Pd₂CdSi (space group P2₁) was studied in r²SCAN, where its magnetic moment per atom equals 0.00 Bohr magnetons per atom.
Within the study of a defect (r2SCAN, along one configuration coordinate), Sb on Te's site in Ag2CdSiTeS3 (space group Cm) is found to have a defect Huang-Rhys factor S of 7.6 and a room-temperature linewidth of the acceptor emission band of 0.27 eV.
Within HSE06, BeP₂ (space group C2/c) is found to have a calculated bandgap energy of 1.56 eV.
TiRh₃Zn₂(0001) (space group P3̄m1) was studied in r2SCAN+rVV10, where its surface energy equals 2.55 J m⁻².
Within r²SCAN, neutral V_Mo in orthorhombic Al₂Mo₃O₁₂ (Mo-rich) is found to have a defect formation enthalpy ΔHf of 12.42 eV.
HgNb₁₅N₁₆ (space group Fmm2) was studied in r²SCAN, where its magnetic moment per atom equals 0.00 Bohr magnetons per atom.
EuY₂O₄ (space group Fd3̄m) was studied in r2SCAN+rVV10, where its mean atomic volume equals 16.3 Å^3/atom.
Within G0W0 with the Wannier-Mott model (from r2SCAN), FeSi-type RuSi (space group P2₁3) (remark: estimated for the indirect exciton, with the direct one at 0.55 eV, and with the binding by the Wannier-Mott model) is found to have a calculated Eg^opt (G0W0+BSE) of 0.43 eV. In experiments on RuSi (P213), the band gap is 0.31 eV (activated resistivity).
Ge on Zr's site in ZrTaN3 (space group Pnma) was studied in the study of a defect (r2SCAN, against HSE06's band edges), where its defect formation energy for a midgap Fermi level, minimized over the allowed atomic chemical potentials equals 3.17 eV and its mid-gap defect formation energy minimised over sites and allowed chemical potentials equals 3.17 eV.
Within r²SCAN, CaMn₄Al₈ (space group I4/mmm) is found to have a bulk modulus K of 82 GPa.
K2Ge2O5 (space group C2/c) was studied in r2SCAN+rVV10, where its bulk modulus K equals 28 GPa.
Within r²SCAN, HfZr₄N₅ (space group I4/m) is found to have a density of 8.52 g/cm³, an E_compound − E_competing phases of 30 meV/atom, a cohesive energy of 7.24 eV atom⁻¹ and a N(EF) of 0.32 per eV per atom.